compound; symmetry; system; measured; method; theoretical E_gap [eV]
Sb1 Th1; -; (001) film, thickness of about 13 Å, with substitution of the outermost Sb by As; -; PBEsol; 0.00
WMoSi2; P-3m1; (10-10) surface, 10.7 Å film; -; r2SCAN+rVV10; 0.00
S1 Sb2 Se1 Te1; R3m; -; -; PBEsol+D3; 0.37
ZrHf3O8; Cmmm; (100) surface, 3.4 Å film; -; r2SCAN+D3(BJ)-ATM; 0.00
Mg2 N4 Si1 Sn1; I4̄; -; -; HSE06; 3.40
Cd1 Se2 Zn1; R3m; (112̄0) slab, slab thickness = 8.3 Å; bulk Cd1 Se2 Zn1 (alloy, F-43m): band gap 2.1 eV (experimental value quoted from Adachi's 2009 compilation); HSE06@PBE; 2.47
1T-GeI₂; -; sheet, 2 layers thick; bulk GeI2 (P-3m1): band gap 2.59 eV (optical measurement); HSE06@PBE; 2.74
Sn2SSe; R-3m; (11-20) surface, 8.3 Å film; -; HSE06; 1.23
Na2 Nb1 O6 Ta1; C2; -; -; B3LYP; 5.69
Br1 I1 Pb1; R3m; sheet, 1L nanosheet; -; rev-vdW-DF2; 2.70
Cd1 Te4 Zn3; P4̄3m; -; -; HSE06@PBE; 1.94
Mg4 O1 Sb2; I4/mmm; -; -; HSEsol; 0.68
1T-PtS2; P-3m1; sheet, 3 layers; PtS2 (1T layered, P-3m1): band gap 1.03 eV (few layers, film, 3.8 nm, 77 K, STS); rev-vdW-DF2; 0.67
C6 Ta5 V1; C2/m; (100) slab, slab thickness = 6.6 Å; -; PBEsol; 0.00
Al3 In1 N1 Sb3; R3m; -; -; r2SCAN; 0.00
Mo; Im-3m; (110) surface, 15.4 Å film; bulk Mo (Im-3m): band gap 0 eV (a metal, no gap); PBE; 0.00
Mo1 S4 W1; Cm; -; Mo1 S4 W1 (alloy, P63/mmc): band gap 1.4 eV (photoluminescence at ambient conditions); HSE06@PBE; 1.31
Nd1 Ni2 Si2; I4/mmm; -; -; PW91; 0.00
Ge1 Se6 Sn2; P3̄1m; sheet, 2 layers thick; -; HSE06@PBE; 0.91
WMoO6; Pmc21; sheet, 1 layer; -; HSE06@PBE; 2.79
Bi4 Se3 Te3; P2/m; sheet, 2 layers thick; -; HSE06; 0.89
Nb1 Te4; P4/mcc; (110) slab, slab thickness = 18.4 Å; bulk Nb1 Te4 (P4/mcc): band gap 0 eV (metallic, no gap); HSE06; 0.00
HfZrO4; P21; (001) surface, 5.3 Å film; -; HSE06@PBE; 3.74
ZrCuSiAs; P4/nmm; (100) surface, 7.3 Å film; -; optB88-vdW; 0.00
Ni2 Ru1 Si6; Immm; (001) slab, slab thickness = 17.5 Å; -; PBE; 0.00
S1 Se1 W1; P3̄m1; sheet, 5 layers thick; S1 Se1 W1 (P3m1): optical gap 1.89 eV (film, 1 layer, 4 K, reflectance contrast and photoluminescence); PBE+D3(BJ); 0.26
Al1 Ga1 Sb2; P4̄m2; -; -; PBE; 0.34
O1 Pb4 S3; -; sheet; -; PBEsol; 0.95
Ga1 In1 O3; R3̄; -; Ga1 In1 O3 (β-Ga2O3 type, C2/m): band gap 3.3 eV (approximate); PBEsol; 1.75
Ca1 Mg1 Si1; Pnma; (010) slab, slab thickness = 8.8 Å; bulk Ca1 Mg1 Si1 (Pnma): band gap 0.26 eV (photoemission); r2SCAN; 0.47
As1 Cu2; P4/nmm; (100) slab, slab thickness = 3.7 Å; -; PBE; 0.00
Cs1 Lu1 S2; R3̄m; -; -; HSE06@PBE; 3.08